{"formula": "4H-Si", "sg": "P63/mmc", "experiment": "Si (Fd-3m): volume 20.02 Å³/atom (298 K, diffraction)", "xc": "GFN1-xTB (tight binding)", "mean atomic volume [Å³/atom]": 22.0}
{"formula": "potassium aluminium molybdate (KAlMo2O8)", "sg": "P-3m1", "case": "under 1.5 GPa pressure", "xc": "PET-OMat-S (machine-learned potential)", "mean atomic volume [Å³/atom]": 15.8}
{"formula": "W3Zr4MoSi8", "sg": "Pm", "xc": "MACE-MPA-0 (machine-learned potential)", "bulk modulus B_0 [GPa]": 180}
{"formula": "Au3S2TaTe2", "sg": "Cmm2", "case": "(010) biaxial strain, ε = -0.8%", "xc": "r²SCAN", "distance from Te to its farthest first-shell neighbor [Å]": 2.750, "out-of-plane strain normal to (010) [%]": 0.516}
{"formula": "InP", "sg": "Immm", "experiment": "InP (cubic -43m, F-43m): density 4787 kg/m³", "xc": "PBE", "density [g/cm3]": 5.695, "average nearest-neighbor distance [Å]": 2.768, "cell parameter a [Å]": 3.903, "unit cell dimension b [Å]": 3.926, "lattice parameter c [Å]": 5.548, "average of the 8 shortest interatomic distances from the P site [Å]": 3.053}
{"formula": "Pd3Sn", "sg": "P-6m2", "xc": "revTPSS", "remark": "doubtful", "density of electronic states g(E) within roughly 0.2 eV on either side of the Fermi level [states/eV per atom]": 0.689}
{"formula": "InGa2AlSb4 (indium gallium aluminum antimonide)", "sg": "R3m", "xc": "PBEsol", "mean atomic volume [Å³/atom]": 30.3}
{"formula": "berndtite (tin(IV) sulfide)", "sg": "P-3m1", "case": "(0001) biaxial strain, ε = -0.8%", "xc": "LDA", "total energy per atom referenced to zero strain [meV atom⁻¹]": 1.366, "mean in-plane stress σ_∥ (positive = tensile) [GPa]": -1.268}
{"formula": "ScInGaN3", "sg": "Imm2", "case": "-2.4% biaxial strain in the (001) plane", "xc": "optB88-vdW", "total energy per atom referenced to zero strain [meV atom⁻¹]": 8.123, "mean in-plane stress σ_∥ (positive = tensile) [GPa]": -3.925}
{"formula": "anatase-type zirconium oxide", "case": "uniaxial strain ε = -2.25% along [001]", "experiment": "unstrained ZrO2 (P21/c): volume 11.72 Å³/atom (diffraction)", "xc": "MACE-MPA-0 (machine-learned potential)", "mean atomic volume [Å³/atom]": 14.9}
{"formula": "NiAs-type MoN", "sg": "P63/mmc", "case": "+1% uniaxial strain along [0001]", "xc": "MACE-MPA-0 (machine-learned potential)", "total energy per atom referenced to zero strain [meV atom⁻¹]": 0.844, "uniaxial stress σ (positive in tension) [GPa]": 2.660}
{"formula": "face-centered cubic platinum", "experiment": "bulk modulus 276 GPa (fcc)", "xc": "EAM (force field)", "bulk modulus B_0 [GPa]": 237}
{"formula": "Pb2CGe", "sg": "P-4m2", "xc": "PBE", "minimum optical phonon frequency ω_min at the Γ point (imaginary modes negative) [cm^-1]": 40.88}
{"formula": "GeO4Sn", "sg": "I41md", "case": "(001) biaxial strain, ε = +3%", "xc": "PBEsol", "conduction-band effective mass [m0]": 0.19}
{"formula": "Sr3FeN3", "sg": "P63/m", "xc": "LDA", "total magnetic moment per atom [μ_B/atom]": 0.00}
{"formula": "WMo2ReS8 (tungsten molybdenum rhenium sulfide)", "sg": "P3m1", "xc": "revTPSS", "remark": "doubtful: it includes the strain energy of another functional's geometry", "E_f [eV atom⁻¹]": -0.70}
{"formula": "GaInO3", "sg": "R32", "case": "+0.75% uniaxial strain along [0001]", "xc": "PBEsol", "total energy per atom referenced to zero strain [meV atom⁻¹]": 0.317, "uniaxial stress σ (positive in tension) [GPa]": 1.489}
{"formula": "SnPtS4 (tin platinum sulfide)", "sg": "P2/m", "case": "(100) biaxial strain, ε = +1%", "xc": "PBE+D3(BJ)", "distance from Sn to its farthest first-shell neighbor [Å]": 2.590, "out-of-plane strain normal to (100) [%]": -1.534}
{"formula": "Na2PtO3 (sodium platinum oxide)", "sg": "Fddd", "xc": "WC", "remark": "doubtful: the k-points may have missed a band edge, or a crossing of bands", "conduction-band effective mass [m0]": 1.82}
{"formula": "intermetallic LaCu2", "sg": "P6/mmm", "experiment": "volume 20.81 Å³/atom (diffraction)", "xc": "PBEsol", "mean atomic volume [Å³/atom]": 19.8}
{"formula": "Ge2NbSi2Ti", "sg": "F222", "xc": "PET-MAD-S 1.6 (machine-learned potential)", "bulk modulus B_0 [GPa]": 139}
{"formula": "TaNb2VO10 (tantalum niobium vanadium oxide)", "sg": "Pm", "case": "uniaxial strain ε = +2% along [010]", "xc": "r²SCAN", "distance from V to its farthest first-shell neighbor [Å]": 2.005, "average lateral strain [%]": -0.572}
{"formula": "Ba2NbSnO6 (barium niobium tin oxide)", "sg": "P4/mmm", "case": "under 5 GPa pressure", "xc": "PBEsol", "remark": "doubtful", "density of electronic states g(E) within roughly 0.2 eV on either side of the Fermi level [states/eV per atom]": 0.252}
{"formula": "Sc2In2GaN5", "sg": "R3m", "xc": "BLYP", "calculated energy band gap [eV]": 1.21}
{"formula": "Zr3O (zirconium oxide)", "sg": "P6322", "case": "uniaxial strain ε = -0.5% along [11-20]", "experiment": "unstrained Zr3O (R-3c): volume 17.83 Å³/atom (diffraction)", "xc": "MACE-MPA-0 (machine-learned potential)", "mean atomic volume [Å³/atom]": 18.3}
{"formula": "Au2GeO2", "sg": "C2/c", "xc": "PBE", "mean atomic volume [Å³/atom]": 17.0}
{"formula": "intermetallic RuCuAl12", "sg": "Amm2", "case": "under 10 GPa pressure", "xc": "PBEsol", "remark": "without LO-TO splitting", "highest optical phonon frequency at Γ [cm^-1]": 478}
{"formula": "Rb2PtC2 (rubidium platinum carbide)", "sg": "P-3m1", "experiment": "highest zone-centre phonon 1833 cm⁻¹ (powder, Raman)", "xc": "PBE", "remark": "without LO-TO splitting", "highest optical phonon frequency at Γ [cm^-1]": 1776}
{"formula": "Mg2Pb3S4Se", "sg": "Imm2", "case": "(001) biaxial strain, ε = +2%", "xc": "rev-vdW-DF2", "directional harmonic mean hole mass ⟨1/m_h*⟩⁻¹ [m0]": 0.414}
{"formula": "Bi3SbSe3Te3", "sg": "Cm", "xc": "PBE", "remark": "doubtful: it includes the strain energy of another functional's geometry", "E_f [eV atom⁻¹]": -0.25}
{"formula": "Rb4Pd3Ni3S8 (rubidium palladium nickel sulfide)", "sg": "C2", "xc": "SevenNet-0 (machine-learned potential)", "remark": "without LO-TO splitting", "highest optical phonon frequency at Γ [cm^-1]": 343}
{"formula": "intermetallic FeCo2Pd", "sg": "P4/mmm", "xc": "LDA", "mean atomic volume [Å³/atom]": 11.4}